Within DFT-r2SCAN, WC-type VN is found to have a mean atomic volume of 8.5 A^3/atom. In the lab, VN (Fm-3m) shows a volume of 8.79 Å³/atom (diffraction).

GaMo<sub>3</sub>B<sub>3</sub> in Cmcm was studied in DFT-r2SCAN, where its mean atomic volume equals 10.8 A^3/atom.